GGA-PBEsol run on SrLaAg₂P₂ [P3̄m1] finished: lowest optical phonon frequency at Γ (imaginary shown as negative) = 88.01 cm-1
PBEsol+D3(BJ) run on Mg2Si2PSbAs2 [C2], -1.5% biaxial strain in the (001) plane finished: calculated direct band gap = 0.828 eV
HSE run on Ag3TaSe4 [P-43m] finished: calculated direct band gap = 2.959 eV
WC run on Ti₆Al₂N [P3̄m1] finished: calculated energy band gap = 0.0 eV
r²SCAN+SOC run on Na₂LaScSeS₃ [Pm] finished: heat of formation = -2.0 eV/atom
MACE-MPA-0 (machine-learned potential) run on ordered Ba₀.₅Sr₀.₅Ru₂P₂ [Cmmm] finished: heat of formation = -0.9 eV/atom
r²SCAN run on PbGe5SiC [Pmm2] finished: density of states within about 0.4 eV of the Fermi energy = 0.097 states/eV per atom, maximum zone-centre vibrational frequency of the computational cell = 599.8 cm-1, ΔE_mix vs. Pmm2 PbGe₅Si₂ and Pmm2 PbGe₅C₂ = 50.15 meV per atom
r²SCAN+D3(BJ) run on Bi3SbTe4Br4 [Cm] finished: harmonic average of the effective mass of holes over crystal directions = 0.897 m0, maximum zone-centre vibrational frequency of the computational cell = 169.3 cm-1, ΔE_mix vs. P21/m SbTeBr and P21/m BiTeBr = -1.506 meV per atom
PBEsol+DMFT run on NiCu₂ [P3̄m1] finished: calculated energy band gap = 0.0 eV
PET-MAD-S 1.6 (machine-learned potential) run on Rb₂Cd₂SnTe₄ [C2/m] (remark: without LO-TO splitting) finished: highest optical phonon frequency at Γ = 161 cm-1
PET-OMAD-S (machine-learned potential) run on ordered Al₀.₂₅In₀.₇₅Te [Pm3̄m] finished: atomic volume = 28 Å^3/atom
LDA+SOC run on zinc-blende InP [F4̄3m], (110) plane strained biaxially by -2% finished: atomic volume = 24 Å^3/atom [measured: unstrained InP (F-43m): volume 25.27 Å³/atom (diffraction)]
r²SCAN run on K₃TaS₂Se₂ [Fmm2] finished: crystal density = 3.464 g cm⁻³, mean nearest-neighbour distance = 2.650 Å, a = 10.16 Å, unit-cell parameter b = 12.07 Å, c-axis length = 8.130 Å, avg. NN distance at the K site (6 neighbors) = 3.351 Å
r²SCAN run on SbGa3N3As [Cm] finished: avg. NN distance at the Sb site (4 neighbors) = 2.340 Å
GGA-PBEsol run on La₂Pt₂Zn [Immm] finished: a = 4.506 Å, unit-cell parameter b = 5.696 Å, c-axis length = 8.582 Å, crystal density = 11.06 g cm⁻³, mean nearest-neighbour distance = 2.803 Å
r²SCAN run on In₅Ga₂P₅As₂ [R3m], (0001) plane strained biaxially by -0.75% finished: energy difference ΔE with respect to the unstrained lattice = 1.290 meV per atom, average in-plane normal stress (+ tensile, − compressive) = -1.120 GPa